When a N_S center (site 2 of 3) in orthorhombic Pb₃SnS₄ in Pmn2₁ (1 in every 16 substituted) is calculated with DFT-r2SCAN, the theoretical largest energy gap near the Fermi level is 0.396 eV and the theoretical occupied-unoccupied gap is 0.000 eV.

When As substituting for Te (site 4 of 4) in Pb7SSe2Te4 in P1 (1 in 8) is calculated with DFT-HSE06, the theoretical largest energy gap near the Fermi level is 0.567 eV and the theoretical occupied-unoccupied gap is 0.000 eV.

In experiments on ZnO2 (Pa-3), the band gap is 4.5 eV (nanostructure, optical measurement). When cubic ZnO₂ is calculated with DFT-HSE06, the theoretical largest energy gap near the Fermi level is 4.539 eV and the theoretical occupied-unoccupied gap is 4.539 eV.

When an Al_Zn center (site 2 of 3) in trigonal Hg₃Zn₃S₂Se₄ in P3m1 (1 in every 12 substituted) is calculated with DFT-HSE06, the theoretical largest energy gap near the Fermi level is 0.415 eV and the theoretical occupied-unoccupied gap is 0.000 eV.

We ran DFT-HSE06 on a V_Se (q = 0) center (next to 2 Cd and 2 Zn) in rhombohedral Cd₃Zn₄Se₇ in R3 (28-atom simulation cell) and found that its theoretical largest energy gap near the Fermi level is 2.027 eV and its theoretical occupied-unoccupied gap is 2.027 eV.

When undoped Sb2S3 (orthorhombic layered stibnite, Pnma) is measured, the band gap is 1.73 eV (single crystal, UV-visible absorption). We ran DFT (LDA) on a Cu_Sb center (5-fold site) in stibnite Sb₂S₃ (1 in every 16 substituted) and found that its theoretical largest energy gap near the Fermi level is 0.938 eV and its theoretical occupied-unoccupied gap is 0.000 eV.

When a Fᵢ (q = 0) center in monoclinic Zn₈SeTe₇ in Cm (32-atom simulation cell) is calculated with DFT-HSE06, the theoretical largest energy gap near the Fermi level is 1.957 eV and the theoretical occupied-unoccupied gap is 0.000 eV.

When stillwellite-type BaBPO₅ is calculated with vdW-DF3-opt1, the theoretical largest energy gap near the Fermi level is 5.604 eV and the theoretical occupied-unoccupied gap is 5.604 eV.

As measured, Bi2S3 (orthorhombic, Pnma) has a band gap of 1.3 eV. When triclinic Bi₂S₃ in P1̄ is calculated with DFT-HSE06, the theoretical largest energy gap near the Fermi level is 1.219 eV and the theoretical occupied-unoccupied gap is 1.219 eV.

We ran M06 on a neutral Se vacancy (3-fold site) in Al2Se5 in C2/m (42-atom cell) (remark: doubtful: the cell's symmetry or starting geometry may have kept it from a lower structure) and found that its theoretical largest energy gap near the Fermi level is 2.922 eV and its theoretical occupied-unoccupied gap is 2.922 eV.

We ran DFT-HSE06 on a V_B (q = 0) center (site 2 of 5) in orthorhombic LiB₆C in Amm2 (64-atom simulation cell) and found that its theoretical largest energy gap near the Fermi level is 0.745 eV, its theoretical occupied-unoccupied gap is 0.745 eV, its M_tot per cell is 1 μB and its highest spin moment of any atom is 0.289 μB.

We ran r2SCAN+rVV10 on rhombohedral Be₂Zn₃S₃Se₂ in R3m and found that its theoretical largest energy gap near the Fermi level is 2.561 eV and its theoretical occupied-unoccupied gap is 2.561 eV.

We ran DFT-HSE06 on a V_Sn (q = 0) center (site 2 of 3) in monoclinic Sn₅STe₄ in C2/m (30-atom simulation cell) and found that its theoretical largest energy gap near the Fermi level is 0.293 eV and its theoretical occupied-unoccupied gap is 0.000 eV.

In the lab, AgInO2 (R-3m) shows an optical gap of 2.1 eV (from a Tauc plot, at an unstated temperature, by diffuse reflectance, on a powder). When a Fe_In center in delafossite AgInO₂ (dopant: Fe, 14.3%) is calculated with DFT-r2SCAN, the theoretical largest energy gap near the Fermi level is 0.821 eV and the theoretical occupied-unoccupied gap is 0.000 eV.

When a Cl_O center in monoclinic CaOF in C2/m (1 in every 8 substituted) is calculated with DFT-PBEsol (remark: doubtful), the theoretical largest energy gap near the Fermi level is 2.350 eV.

As measured, undoped Mg2Si (cubic, Fm-3m) has a band gap of 0.77 eV. We ran optB88-vdW on Zr substituting for Mg in Mg2Si in Fm-3m (6.25% Zr) (remark: doubtful: the moment doesn't fit the electron count, so bands are partly filled on this k-mesh) and found that its theoretical largest energy gap near the Fermi level is 0.321 eV and its theoretical occupied-unoccupied gap is 0.000 eV.

When an Au_B center in cubic AgBC₄N₄ in P4̄3m (1 in every 4 substituted) is calculated with DFT-PBEsol, the theoretical largest energy gap near the Fermi level is 2.803 eV and the theoretical occupied-unoccupied gap is 2.803 eV.

When WMoS3Se in Imm2 is calculated with DFT (LDA), the theoretical largest energy gap near the Fermi level is 0.671 eV and the theoretical occupied-unoccupied gap is 0.671 eV.

When a S_Se (q = 0) center in monoclinic Pb₄S₂SeTe in Pm (32-atom simulation cell) is calculated with rVV10, the theoretical largest energy gap near the Fermi level is 0.352 eV and the theoretical occupied-unoccupied gap is 0.352 eV.

We ran DFT-HSE06 on MgCd2STe2 in P3m1 and found that its theoretical largest energy gap near the Fermi level is 1.325 eV and its theoretical occupied-unoccupied gap is 1.325 eV.

When tetragonal CsKMg₂Sb₂ in P4mm is calculated with PBEsol+D3(BJ), the theoretical largest energy gap near the Fermi level is 1.024 eV and the theoretical occupied-unoccupied gap is 1.024 eV.

When a V_Ga (q = 0) center (site 4 of 7) in trigonal Ga₇AlSe₆S₂ in P3m1 (48-atom simulation cell) is calculated with HSE06+D3(BJ), the theoretical largest energy gap near the Fermi level is 0.775 eV and the theoretical occupied-unoccupied gap is 0.000 eV.

We ran DFT-HSE06 on tetragonal Pb₇SnS₈ in I4/mmm and found that its theoretical largest energy gap near the Fermi level is 0.447 eV and its theoretical occupied-unoccupied gap is 0.447 eV.

Experimentally, MnSb2O6 (P321) has a band gap of 1.78 eV (nanostructure, photoacoustic spectroscopy) and an ordered moment of 4.12 μB (for Mn, 6 K, neutron powder diffraction). We ran PBE0-1/3 on MnSb2O6 in P-31m and found that its theoretical largest energy gap near the Fermi level is 4.125 eV, its theoretical occupied-unoccupied gap is 4.125 eV and its highest spin moment of any atom is 4.556 μB.

When a Co_Ga center (4-fold site) in monoclinic Ga₄VO₈ in C2/m (1 in every 8 substituted) is calculated with DFT-HSE06 (remark: doubtful), the theoretical largest energy gap near the Fermi level is 1.925 eV.

We ran DFT-HSE06 on orthorhombic InTaO₄ in Pnc2 and found that its theoretical largest energy gap near the Fermi level is 5.087 eV and its theoretical occupied-unoccupied gap is 5.087 eV.

We ran B3PW91 on a V_O (q = 0) center in tetragonal Mn₃O₄ in I4₁/a (28-atom simulation cell) and found that its theoretical largest energy gap near the Fermi level is 1.696 eV, its theoretical occupied-unoccupied gap is 1.696 eV, its M_tot per cell is 12 μB and its highest spin moment of any atom is 4.559 μB.

We ran N12-SX on a V_In (q = 0) center (site 3 of 4) in monoclinic In₄GaAl₃N₈ in Pm (32-atom simulation cell) and found that its theoretical largest energy gap near the Fermi level is 0.399 eV, its theoretical occupied-unoccupied gap is 0.315 eV, its M_tot per cell is 3 μB and its highest spin moment of any atom is 0.559 μB.

Experimentally, GaAs0.25Sb0.75 (alloy, F-43m) has a band gap of 0.68 eV (polycrystal, 300 K, optical). When monoclinic Ga₄AsSb₃ in Cm is calculated with GW (G0W0 from r2SCAN), the theoretical largest energy gap near the Fermi level is 0.669 eV and the theoretical occupied-unoccupied gap is 0.669 eV.

When a Si_Bi center (site 3 of 3) in monoclinic Bi₃InS₆ in Cm (1 in every 9 substituted) is calculated with DFT-HSE06 (remark: doubtful: the k-mesh, or the interpolation on it, may be too coarse), the theoretical largest energy gap near the Fermi level is 1.265 eV and the M_tot per cell is 1 μB.

We ran DD-PBE0 on an Er_Al center (site 2 of 4) in rhombohedral Al₆N₅As in R3 (1 in every 12 substituted) (remark: doubtful) and found that its theoretical largest energy gap near the Fermi level is 3.019 eV.

When a Fe_S center in monoclinic SO₃ in P2₁/c (1 in every 8 substituted) is calculated with LDA+U, the theoretical largest energy gap near the Fermi level is 1.983 eV and the theoretical occupied-unoccupied gap is 0.959 eV.